Calculations on ZnHf (100) (Pm-3m) with r²SCAN yield a surface energy of 2.11 J/m2.
With r²SCAN, we obtain for the (20-1) surface of Zr2NiGa3 (Cm) an adsorption energy of whole NH3 in r2SCAN of -1.24 eV.
Calculations on AlHf₂Ge₃ (001) (Amm2) with RPBE yield an adsorption energy of N by RPBE of 0.02 eV.
Calculations on the (10-17) surface of NiGeO3 (R-3) with r2SCAN+U+rVV10 yield a surface energy of 1.52 J/m2.
With the study of a defect (r2SCAN, against HSE06's band edges), we obtain for Bi on Ti's site in geikielite (MgTiO3) (R-3) a defect's formation energy in mid-gap, under the growth that favours it of 1.49 eV.
With r2SCAN+U, we obtain for neutral V_O in Ti₈Pb₈O₂₃ (Pm) (oxygen chemical potential at its upper limit) a defect formation energy of 5.09 eV.
Calculations on epsilon-SnCu₃ (Cmcm) with r²SCAN yield a shear modulus of 46 GPa and a Young's modulus of 123 GPa. Measurements on SnCu3 (Pmmn) find a shear modulus of 41.69 GPa (293 K, from Young's modulus and Poisson's ratio measured in compression) and a Young's modulus of 108.3 GPa (293 K, static compression test).
Calculations on RhZnB₄C₁₆N₁₆ (C2/m) with r2SCAN+rVV10 yield an energy of formation of 0.25 eV/atom.
Calculations on BaSr4O5 (R-3m) with r²SCAN yield a net moment of 0.00 μB/atom.
With r2SCAN+rVV10, we obtain for orthorhombic Ca₂Si a volume of 27.2 Å³/atom.
Calculations on TlBSe₃ (Cc) with r2SCAN+rVV10 yield a net moment of 0.00 μB/atom.
With an optimally tuned hybrid (PBE-based), we obtain for MgGa2Te4 (I-4) a tuned share of exact exchange at short range of 32.7 % and a spread of the Wannier function that it's tuned on of 3.08 Å².